DFT results

Q: What does HSE06 hybrid DFT give for tetragonal HgWO4 (space group I41/amd, No. 141)?
A: The volume per atom is 15 Å³/atom.
When HgWO4 (C2/c) is measured, the volume is 13.47 Å³/atom (295 K, diffraction).